Formula  Space group  System  Method  Calculated band-gap energy [eV]  lab value
orthorhombic CuPdRhTi  Pmmm, no. 47  on the lattice of ZrRhPdCu  DFT (LDA)  0.0  -
tetragonal sodium tetraiodoindate  I-4, no. 82  -  r2SCAN+rVV10  2.9  -
PbHgSeTe  Cm  -  hybrid DFT (HSE06)  0.6  -
orthorhombic Al3ScN4  Amm2, no. 38  -0.8% uniaxial strain along [010]  SOGGA  2.7  -
cubic Sn2Ni  Fm-3m, no. 225  -  hybrid DFT (HSE06)  0.0  -
SrPtSb2  Cmmm  -  OFR2  0.0  -
rhombohedral cesium hexafluorobromate  R-3m, no. 166  -  DFT (r2SCAN)  4.3  -
tetragonal NbVCN  I4_1md, no. 109  -  optB88-vdW  0.0  -
tetragonal CdAg2GeS4  I-42m, no. 121  +1% uniaxial strain along [100]  hybrid DFT (HSE06)  1.6  unstrained CdAg2GeS4 (Pna21): band gap 2.32 eV (UV/vis/NIR diffuse reflectance)
orthorhombic Sn8CuCo  C222, no. 21  -  HISS  0.0  -
Y3InN  Pm-3m  +0.75% biaxial strain in the (001) plane  AM05  0.0  -
cubic rubidium calcium bromide  -  -  hybrid DFT (HSE06)  5.2  -